Computed values

Within HSE06, Ni2Zn2Ge (space group P-3m1) is found to have a DOS within ~0.2 eV of EF of 0.341 states/eV per atom.
A titanium substitutional on tungsten (Ti_W) in beta-tungsten monoboride (substitution level 1/14) was studied in r²SCAN+SOC, where its DOS within ~0.4 eV of EF equals 0.350 states/eV per atom.
A neutral oxygen vacancy (V_O) in CoCaTeO₆ (space group P312) (27 atoms per supercell) was studied in r2SCAN (remark: doubtful), where its DOS within ~0.4 eV of EF equals 0.277 states/eV per atom and its maximum site-projected spin moment equals 1.712 Bohr magnetons.
Within AM05, Mg₄BaGe₂Si (space group P4/mmm) is found to have a DOS within ~0.4 eV of EF of 0.184 states/eV per atom.
Ga₂In₂P₃As (space group Amm2) was studied in r2SCAN, where its unit cell dimension a equals 4.046 Å, its lattice constant b equals 8.066 Å and its lattice constant c equals 11.54 Å.
Within mBEEF, a chlorine substitutional on oxygen (Cl_O) (site 1 of 2) in IrSr₃O₆ (space group R3̄) (substitution level 1/24) (remark: not the ground state) is found to have a net magnetic moment of the simulation cell (spin only) of 11 Bohr magnetons and a maximum site-projected spin moment of 1.593 Bohr magnetons.
a (112̄0)-oriented AgF₂H surface (space group R3̄m) (9.2 Å slab) was studied in r2SCAN, where its E_vac − E_CBM equals 3.8 eV.
Within r²SCAN+D3(BJ)-ATM, a (100)-oriented PdSr₂ surface (space group I4/mcm) (14.9 Å slab) is found to have a surface formation energy of 0.5 J m⁻².
Within HSE06, a neutral tantalum antisite on the niobium site (Ta_Nb) (next to 4 Nb and 4 Ta) in Nb₂Ta (space group Cmmm) (Ta-rich limit, 24-atom supercell) (remark: doubtful: it includes the strain energy of another functional's geometry) is found to have a formation energy of -0.1 eV.
a (110)-oriented CoTi₂ surface (space group I4/mmm) (10.4 Å slab) was studied in SevenNet-l3i5 (machine-learned potential), where its surface formation energy equals 1.6 J m⁻².
Within HISS, a sheet of magnesium molybdate (space group C2/c) (2-layer-thick film) is found to have a calculated minimum direct band gap of 5.525 eV. As measured, MgMoO4 (C2/m) has an optical gap of 4.97 eV (the energy at which the edge's Urbach tails converge, from 100 to 500 K, by optical absorption, on a single crystal).
Within PBEsol, a (112̄0)-oriented Al₂Pd₄TiHf surface (space group P6̄m2) (4.2 Å slab) is found to have an electron work function of 4.6 eV.
Within r2SCAN, Ti2W (space group I4/mmm) is found to have a unit cell dimension a of 3.225 Å, a lattice constant c of 9.554 Å, a density of 9.343 g/cm3, a mean distance to the closest neighbouring atom of 2.707 Å and a minimum distance between any two atoms of 2.707 Å.
Within HSE06, the (001) surface of TiPSe (space group Immm) (12.0 Å film) is found to have a DOS within ~0.2 eV of EF of 0.276 states/eV per atom.
a (110)-oriented AlCr surface (space group Imma) (11.0 Å slab) was studied in PBEsol (remark: doubtful), where its electron work function equals 4.2 eV.
Within mBEEF, a (0001)-oriented Ga₂InNi₂ surface (space group P3̄m1) (9.7 Å slab) is found to have a DOS within ~0.2 eV of EF of 0.357 states/eV per atom.